InGeGaTe3 in I4mm, no. 107 by GGA-PBEsol => cell volume per atom 26.8 Å³ per atom
SrCa3Pt in Pm-3m by PET-OMAD-S (machine-learned potential) => cell volume per atom 35.9 Å³ per atom
Rb2Mg2H4ClF in I4/mmm by r2SCAN+D4 => cell volume per atom 16.0 Å³ per atom
YAgS2 in Pmm2 by r²SCAN => cell volume per atom 21.1 Å³ per atom
In4SeS3 in Cm by r2SCAN+D3(BJ) => cell volume per atom 27.3 Å³ per atom
Sc2LiGa in I4/mmm, no. 139 by GGA-PBEsol => cell volume per atom 18.6 Å³ per atom
Pt5Au in P4/mmm, no. 123 by SG4 => cell volume per atom 15.3 Å³ per atom
NbO in Pm-3m, -1% uniaxial strain along [111] by HSE06 => cell volume per atom 12.3 Å³ per atom [experimental value: unstrained NbO (Pm-3m): volume 12.44 Å³/atom (diffraction)]